Simulation summary

| Crystal | Symmetry | Case | experiment | Functional | Remark | Calculated electronic band gap [eV] |
|---|---|---|---|---|---|---|
| Rh5Pt | P-62m | - | - | HSE06 | - | 0.00 |
| CaPt2AlGa | P4/nmm | on the lattice of CaPt2AlSi | - | r²SCAN | - | 0.00 |
| B2 IrAl | - | - | - | MS2 | - | 0.00 |
| HfMnCoRh | F-43m | - | - | TPSS | - | 0.00 |
| 8H-SiC | P63mc | - | band gap = 2.86 eV (8H, indirect, exciton gap) | CAM-B3LYP | - | 5.88 |
| AgHgSI | Pmma | - | - | evGW0@r2SCAN | - | 2.49 |
| C2Cl4N3P | Cmcm | external pressure of 0.5 GPa | - | HSE06+D3 | - | 4.88 |
| ZrTi2PdSi4 | Pm | (010)-plane biaxial strain: +2.4% | - | r²SCAN | - | 0.00 |
| In8N2AsP3Sb2 | C2 | - | - | HSE06 | - | 0.33 |
| TiSHCl | R3m | +0.8% biaxial strain in the (0001) plane | - | PBEsol+DMFT | - | 1.25 |
| Ca3SiO | Imma | +1% axial strain in the [010] direction | unstrained Ca3SiO (Imma): band gap = 0.87 eV (powder, diffuse reflectance) | LDA | - | 0.00 |
| VSiC2 | P3m1 | -0.5% axial strain in the [11-20] direction | - | HSE12s | - | 0.00 |
| Sc2Fe2Ge3 | Cmcm | - | - | HSE06 | - | 0.00 |
| Nb2Co3Al3 | P4mm | +2.25% uniaxial deformation along [110], cell otherwise fixed | - | AM05 | - | 0.00 |
| SbScO3 | R3m | - | - | HSE06 | - | 4.70 |
| C4HP5 | P21/c | - | - | optPBE-vdW | doubtful: a missing or small moment may come from starting with too little spin, or none | 0.00 |
| RuCuO3 | R-3 | - | - | HSE06 | doubtful: a missing or small moment may come from starting with too little spin, or none | 0.00 |
| SiGe3N4O2 | P1 | +4.5% biaxial strain in the (001) plane | - | B1WC | - | 4.12 |
| CsPbI3 (cesium lead iodide) | Cmcm | - | - | LDA | - | 2.26 |
| Cu4Zn3 | Immm | external pressure of 5 GPa | - | HSE06 | - | 0.00 |
| 9R-barium ruthenate | - | (0001)-plane biaxial strain: +1% | - | MS1 | - | 0.00 |
| RbAlAsH | P63mc | - | - | GGA-PBEsol | - | 1.95 |
| CuN3 (copper(I) azide) | I41/amd | - | CuN3 (I41/a): band gap = 4.17 eV | r2SCAN-L | - | 0.97 |
| C6H8O5 | P2/c | external pressure of 2 GPa | - | RS-DDH | - | 5.16 |